Calculated properties

HSE06 with spin-orbit coupling predicts that Ga1 Rb2 Te4 Tl1 [I-42m, No. 121] has a computed band gap of 0.9 eV.
GGA-PBEsol predicts that Na3Co4Ge4 [I-43m] has a computed band gap of 0.0 eV.
GGA-PBE gives Br6 Sb1 Tl3 [P2<sub>1</sub>/c, No. 14] a computed band gap of 2.0 eV.
r2SCAN+U gives PbSb2O6-type SrSb2O6 [P-31m] a computed band gap of 3.7 eV. When SrSb2O6 (P-31m) is measured, the band gap is 5.0 eV (powder, optical).
HSE06+D3 gives 1T-TiBr<sub>2</sub> a computed band gap of 2.4 eV.
HSE gives Ca3 P1 Sb1 [Pm-3m, No. 221] a computed band gap of 1.2 eV.
GGA-PBE gives Mn1 Te2 [Pa-3, No. 205] a computed band gap of 0.0 eV.
HSE predicts that Y2BeO4 [Pnma] has a computed band gap of 5.3 eV.
r2SCAN+rVV10 predicts that Br6 Ca1 Sr2 [Pnma, No. 62] has a computed band gap of 5.1 eV.
HSE predicts that Al1 Cs1 Te3 [P2<sub>1</sub>/c, No. 14] has a computed band gap of 2.0 eV.
HSE predicts that S4 Sb1 Sc1 Sr4 [I4/m, No. 87] has a computed band gap of 1.6 eV.
G0W0 with spin-orbit coupling gives Br1 Cl1 Pd1 [P2<sub>1</sub>/m, No. 11] a computed band gap of 2.1 eV.
HSE gives O4 Rh1 Ta1 [I4<sub>1</sub>md, No. 109] a computed band gap of 2.7 eV.
HSE predicts that Ag2 Hg3 S4 [Pban, No. 50] has a computed band gap of 2.4 eV.
HSE gives Al1 F6 Li1 Mg1 [P312, No. 149] a computed band gap of 10.2 eV.
r2SCAN+rVV10 predicts that Ge1 Li1 P1 [P6<sub>3</sub>mc, No. 186] has a computed band gap of 0.5 eV.
an optimally tuned hybrid with spin-orbit coupling gives spinel Lu<sub>2</sub>MgSe<sub>4</sub> a computed band gap of 2.8 eV.
HSE gives Na2 O2 [Pnma, No. 62] a computed band gap of 4.2 eV.
HSE gives Rb1 Sb1 [P2<sub>1</sub>2<sub>1</sub>2<sub>1</sub>, No. 19] a computed band gap of 1.1 eV. In the lab, it shows a band gap of 0.88 eV.
HSE predicts that Ga2 Mg1 N4 Zr1 [P-3m1, No. 164] has a computed band gap of 2.3 eV.
r2SCANh gives La2ThN3Cl [R3m] a computed band gap of 2.7 eV.
HSE predicts that Li1 O4 Sc1 Zr1 [Imma, No. 74] has a computed band gap of 5.2 eV.
HSE gives TlLaHf2S6 [P21/m] a computed band gap of 1.3 eV.
r2SCAN+U predicts that Fe1 O6 Sb2 [P1, No. 1] has a computed band gap of 0.1 eV.